orthorhombic IrSi(0 1 0) surface, slab thickness = 4.9 Å by DFT (PBEsol) => work function φ 5.1 eV; vs experiment: IrSi (Pnma): work function 5.08 eV (photoemission in UHV)
Ti5Pt4Pd (P4/mmm), (110) surface, 3.9 Å film by DFT (PBEsol) => work function φ 4.2 eV